CaMg2Bi2 (11-20) [P-3m1, #164], 7.1 Å thick layer by DFT (PBE) -> surface energy σ 0.6 J m⁻²
ScInSi2O7 [C2] by DFT (PBE) -> directionally averaged hole effective mass (harmonic mean) 2.434 m_0, isotropic shear modulus μ (Hill approximation) 65.20 GPa, VRH Young's modulus 171.3 GPa
orthorhombic tin monosulfide [Pnma, #62] by DFT (PBEsol) -> enthalpy of formation -0.5 eV per atom [experiment: formation enthalpy = -100 kJ/mol (298 K)]
CdS (cadmium sulphide) [P63/mmc, #194], (10-10) surface plane, 6.6 Å thick layer by HSE06@PBE -> ionization potential (IP) 6.2 eV [experiment: CdS (P63mc): ionisation energy = 7.26 eV (photoemission)]
Zn2STe (11-20) [P3m1, #156], 6.1 Å thick layer by r²SCAN+D3(BJ) (remark: doubtful: it includes the strain energy of another functional's geometry) -> surface energy σ 0.4 J m⁻²
elpasolite Rb2KVF6, F-site O (O_F), 8.33% O-doped by RPBE (remark: doubtful) -> D(E) averaged from about 0.4 eV below to about 0.4 eV above E_F 0.235 states/eV per atom, spin polarisation of the electronic states near the Fermi level 99.82 %
Pd2GeSi [Pmn21, #31] by DFT (PBE) -> D(E) averaged from about 0.4 eV below to about 0.4 eV above E_F 0.272 states/eV per atom
NbWTe4 [Cm, #8], 2D sheet, 2-layer-thick film by r2SCAN meta-GGA -> D(E) averaged from about 0.2 eV below to about 0.2 eV above E_F 0.463 states/eV per atom
Cd2Sn3O8 [C2/m] by SCAN -> computed minimum direct band gap 1.721 eV
PdNb2Se3S3, 2D sheet by DFT (PBE) -> avg. NN distance r_NN 2.462 Å, geometric thickness (center to center of the outermost atoms) 3.788 Å, a 3.333 Å, cell parameter along the b axis 18.62 Å, S–neighbour distance averaged over the 3 closest atoms 2.474 Å, Se–neighbour distance averaged over the 3 closest atoms 2.618 Å
Li11Mg [P-6m2, #187], neutral Mg on the Li site (MgLi) (site 1 of 6), supercell size: 48 atoms, chemical potential limit: Li-rich by PW91 (remark: doubtful: it includes the strain energy of another functional's geometry) -> ΔE_f -0.1 eV
HfTaZr2Fe8 [P3m1, #156] by DFT (PBEsol) -> D(E) averaged from about 0.4 eV below to about 0.4 eV above E_F 1.118 states/eV per atom, spin polarisation of the electronic states near the Fermi level -10.40 %, maximum spin magnetic moment on a single atom 1.546 μB, HfZrFe4–TaZrFe4 mixing energy (P-6m2 endmembers as reference) 3.339 meV atom⁻¹